## Mn3Au4In (space group I4/mmm)
MACE-MPA-0 (machine-learned potential) results
remark: not the ground state
formation energy: -0.08 eV atom⁻¹

## Co2 Nb3 Si4 Ti1 (space group C2)
r2SCAN meta-GGA results
bulk modulus K: 211 GPa

## Rb2ZnCl2Br2 (space group I4/mmm)
optPBE-vdW results
formation energy: -1.75 eV atom⁻¹

## Cu4 Ti3 (space group I4/mmm)
DFT-LDA results
near-Fermi-level density of states (DOS, window half-width ≈ 0.2 eV): 0.621 states/eV per atom
highest spin moment of any atom: 0.059 μB
experiment: ordered moment = 0.17 μB (single crystal, for Ti, 5 K, single-crystal neutron diffraction)

## Ca1 Sc2 Te4 (space group I422)
DFT (PBEsol) results
remark: doubtful: the cell is unstable against strain in DFT
elastic stiffness constant C11: 32.30 GPa
elastic stiffness constant C12: 20.12 GPa
elastic stiffness constant C13: 12.97 GPa
elastic stiffness constant C33: 84.46 GPa
elastic stiffness constant C44: -14.08 GPa

## Pd1 Pt3 Si4 (space group P-1), under uniaxial strain of -4.5% in the [100] direction
HSE06 hybrid DFT results
near-Fermi-level density of states (DOS, window half-width ≈ 0.4 eV): 0.198 states/eV per atom
strain energy: 22.04 meV/atom
uniaxial normal stress (compression negative): -10.71 GPa

## MnCoNi6 (space group Pmm2), +1.5% uniaxial strain along [001]
DFT-LDA results
magnetic moment per atom: 1.09 μB/atom

## F1 O2 Pd1 (space group C2221), biaxially strained by -1.5% in the (010) plane
r2SCAN+SOC results
V/N: 11.2 Å^3/atom

## C1 F2 Sc2 (space group R-3m), [11-20]–[0001] shear strain: +1.5%
r2SCAN+D3(BJ) results
computed E_gap: 1.24 eV

## Hg1 Mg3 S4 (space group Pmm2)
M11-L results
electron effective mass: 0.26 m₀

## Fe1 La2 O6 Sc1 (space group P-6m2)
r2SCAN meta-GGA results
computed E_gap: 0.92 eV

## Ta2Re (space group I4/mmm)
SevenNet-0 (machine-learned potential) results
formation energy: -0.29 eV atom⁻¹

## Co2 Cu3 Mo1 (space group P-6m2)
PET-OMat-S (machine-learned potential) results
V/N: 12.4 Å^3/atom

## L21 NbCo2Al, under uniaxial strain of -1% in the [001] direction
DFT (PBEsol) results
V/N: 12.7 Å^3/atom

## Ag5 Cd2 (space group P-1)
PET-MAD-S 1.6 (machine-learned potential) results
formation energy: -0.03 eV atom⁻¹

## rhombohedral perovskite lanthanum cobaltate, under biaxial strain of +1% in the (0001) plane, other dimensions fixed
DFT-LDA results
near-Fermi-level density of states (DOS, window half-width ≈ 0.2 eV): 0.678 states/eV per atom

## Nb1 Pd1 Si1 (space group Pnma), under uniaxial strain of +2% in the [100] direction
optB86b-vdW results
computed E_gap: 0.00 eV

## Tl2SnCl6 (space group Fm-3m), +1.5% biaxial strain in the (001) plane
MS2 results
computed E_gap: 3.05 eV

## Lu2SiSe (space group R-3m), on the lattice of Sc2SiSe
HSE06 hybrid DFT results
near-Fermi-level density of states (DOS, window half-width ≈ 0.2 eV): 0.177 states/eV per atom
mean Fermi velocity ⟨v_F⟩: 6.558 10⁵ m/s

## elemental rhodium (Rh), under uniaxial strain of +1% in the [110] direction
MEAM (force field) results
strain energy: 1.701 meV/atom
uniaxial normal stress (compression negative): 3.919 GPa

## Cd1 Nb1 O3 (space group R-3)
MACE-MPA-0 (machine-learned potential) results
elastic stiffness constant C11: 119.6 GPa
elastic stiffness constant C12: 71.91 GPa
elastic stiffness constant C13: 40.94 GPa
elastic stiffness constant C33: 68.07 GPa
elastic stiffness constant C44: -29.90 GPa

## Heusler Co2MnGa (space group Fm-3m)
MACE-MPA-0 (machine-learned potential) results
V/N: 11.8 Å^3/atom

## Si2 Ta2 Zr1 (space group P4/mbm)
DFT-LDA results
near-Fermi-level density of states (DOS, window half-width ≈ 0.2 eV): 0.256 states/eV per atom

## Ge2 Ni1 V1 Zr2 (space group P-4m2)
r2SCAN meta-GGA results
remark: doubtful; without LO-TO splitting
highest-frequency Γ mode without LO–TO splitting: 303 1/cm